DFT results

Pb2SeS (P4/mmm), (110) surface, 12.2 Å film / DFT-LDA / calculated band gap: 1.04 eV [experiment: bulk PbS0.5Se0.5 (alloy, Fm-3m): band gap = 0.33 eV (300 K)]
Ga2AlInO6 (R3) / GGA-PBE / density: 5.981 g/cm³ / mean distance to the nearest neighbour: 1.955 Å / lattice constant a: 5.127 Å / lattice constant c: 13.80 Å / mean distance from Al to its 6 nearest neighbours: 1.949 Å / mean distance from In to its 6 nearest neighbours: 2.192 Å
B20 PtAl, (0 0 1) surface plane, d_slab = 7.4 Å / GGA-PBE / mean distance to the nearest neighbour: 2.552 Å / distance between the film's outermost nuclei: 5.601 Å / shortest distance between two atoms: 2.521 Å
VMoCo2Si2 (Pmn21) / MACE-MPA-0 (machine-learned potential) / formation energy: -0.56 eV/atom